Simulation summary

mBEEF predicts that Ti<sub>2</sub>Au intermetallic [I4/mmm] has a DOS near E<sub>F</sub> (about ±0.4 eV) of 0.691 states/eV per atom. r2SCAN predicts that ordered LaTa<sub>0.5</sub>Nb<sub>0.5</sub>O<sub>4</sub> [Cm] (1/1 SL) has a density of 6.874 g cm⁻³, a mean nearest-neighbor separation of 2.020 Å, an a of 14.69 Å, a lattice parameter b of 3.951 Å, a c of 5.659 Å and a conventional unit cell angle β of 90.15 deg. r2SCAN gives Ni<sub>2</sub>CuAuSn<sub>8</sub> intermetallic [P4/mmm] (1/1 SL) a density of 8.399 g cm⁻³, a mean nearest-neighbor separation of 2.743 Å, an a of 4.502 Å, a c of 12.95 Å, a mean separation ⟨d⟩ between gold and its 8 closest neighbors of 2.873 Å and a mean separation ⟨d⟩ between copper and its 8 closest neighbors of 2.763 Å. r²SCAN+rVV10 predicts that wurtzite-derived Mg<sub>2</sub>PN<sub>3</sub> has a calculated E<sub>g</sub> of 4.30 eV. In the lab, Mg2PN3 (Cmc21) shows a band gap of 5.0 eV (powder, diffuse reflectance). r2SCAN gives VSiO<sub>2</sub> [R-3m] a DOS near E<sub>F</sub> (about ±0.4 eV) of 0.532 states/eV per atom. WC gives Ba<sub>3</sub>SSe<sub>2</sub> [P-3m1] a calculated E<sub>g</sub> of 1.97 eV. r2SCAN gives Pd<sub>2</sub>CuNiIn<sub>4</sub>Bi<sub>2</sub> [P3m1] (2/2 SL) a density of 9.499 g cm⁻³, a mean nearest-neighbor separation of 2.773 Å, an a of 4.472 Å, a c of 24.47 Å, a mean separation ⟨d⟩ between nickel and its 11 closest neighbors of 2.924 Å and a mean separation ⟨d⟩ between copper and its 11 closest neighbors of 2.984 Å. r2SCAN gives Sc4AuCuAgCd [R3m] (1 + 1 superlattice) a DOS near E<sub>F</sub> (about ±0.4 eV) of 0.752 states/eV per atom. sX-LDA predicts that TaAlSi (tantalum aluminum silicide) [Pmn2<sub>1</sub>] (2/2 SL) has a DOS near E<sub>F</sub> (about ±0.4 eV) of 0.282 states/eV per atom. LDA predicts that ordered Nb<sub>2</sub>Co<sub>3</sub>Si<sub>0.5</sub>Ge<sub>0.5</sub> [P-3m1] (1/1 SL) (remark: doubtful: it includes the strain energy of another functional's geometry) has an E<sub>form</sub> of -0.49 eV per atom. r2SCAN predicts that BaEuZn4Si3Ge [Amm2] (1 + 1 superlattice) has an E<sub>form</sub> of -0.39 eV per atom. MACE-MPA-0 (machine-learned potential) gives ordered AgAl<sub>0.5</sub>Ga<sub>0.5</sub>O<sub>2</sub> [P-6m2] (2/2 SL) a mean atomic volume of 12.0 Å^3/atom. LDA gives Y<sub>3</sub>AsTe<sub>2</sub> [P-3m1] a DOS near E<sub>F</sub> (about ±0.4 eV) of 0.491 states/eV per atom. r²SCAN+D3(BJ)-ATM predicts that ordered Zr<sub>0.5</sub>Ti<sub>0.5</sub>Nb<sub>2</sub>Cd [Pmmm] (2/2 SL) has a DOS near E<sub>F</sub> (about ±0.4 eV) of 1.106 states/eV per atom. PBEsol predicts that ordered Cd<sub>0.5</sub>Hg<sub>0.5</sub>Se [P4/mmm] (1/1 SL) has a mean atomic volume of 22.6 Å^3/atom. PBEsol predicts that Ta<sub>2</sub>Pd intermetallic [I4/mcm] has a mean atomic volume of 17.0 Å^3/atom.